Crystal; Symmetry; System; Functional; Remark; Volume [Å^3/atom]; observed
Pt3Te2Se4; Cm; -; optB88-vdW; -; 23.4; -
Bi2OS2; Ibam; -; r2SCAN; -; 22.2; -
double perovskite Ba2ScNbO6; Fm-3m; -; PET-OMat-S (machine-learned potential); -; 14.5; -
Fr2AsOCl4F; I4mm; -1.6% uniaxial strain along [001]; r2SCAN; -; 29.5; -
InSbSeTe2; C2/m; -; r2SCAN+D3(BJ); -; 30.4; -
Rb2ZnI3Cl; Immm; -; r2SCAN; -; 37.9; -
Ca2HfZrSbP3; Pm; at 1 GPa; HSE06; -; 22.4; -
Sn2PtS6; C2/m; -; rev-vdW-DF2; -; 21.6; -
delafossite copper(I) aluminate; R-3m; -0.8% uniaxial strain along [11-20]; r2SCAN+D4; -; 9.8; unstrained CuAlO2 (R-3m): volume 10.04 Å³/atom (diffraction)
Ba2SrCa7Mg2; I4mm; -; HSE06; -; 44.5; -
Sc6TaNbO2; Fm-3m; -; PBEsol; -; 16.7; -
ordered Ba0.5Ca0.5Se; P63/mmc; -; r2SCAN; -; 30.9; -
ordered Ga0.4Al0.6P; I-4m2; -; PET-MAD-S 1.6 (machine-learned potential); -; 20.4; -
rhombohedral bismuth; -; -1.5% uniaxial strain along [1-100]; HSE12s; -; 35.8; unstrained Bi (R-3m): volume 35.07 Å³/atom (78 K, diffraction)
LuScIn4S8; C2/m; -; HSE06; -; 24.0; -
BaMgSnSe4; P4/nbm; -; r2SCAN; -; 31.8; -
GaAuBi2; R3m; -; PBEsol; -; 31.6; -
ordered Ga0.2Al0.8N; Immm; at 6 GPa; SCAN+rVV10; -; 8.2; -
CsLiMnTe2; I-4m2; -; HSE06; not the ground state; 33.5; -
LuCoBN; P4/nmm; -; vdW-DF-cx; -; 10.6; -
Ba3OTe2; P-3m1; -; HSE06; -; 34.6; -
SrMgPt2Si2; P-3m1; -; r2SCAN; -; 19.2; -
Ga2S3 (gallium sesquisulfide); R-3; -; r2SCAN; -; 18.7; Ga2S3 (Cc): volume 21.34 Å³/atom (294 K, diffraction)
TaAg2Cu3; P4mm; at 8 GPa; r2SCAN+D3(BJ)-ATM; -; 13.7; -